First-principles data

* orthorhombic BaHgS2 [Pmc21]: PBE lattice constant a 4.272 Å, lattice constant b 14.570 Å, lattice constant c 7.433 Å; vs lab value: a = 4.217, b = 14.409, c = 7.335 Å (296 K, diffraction, on the paper's own axes)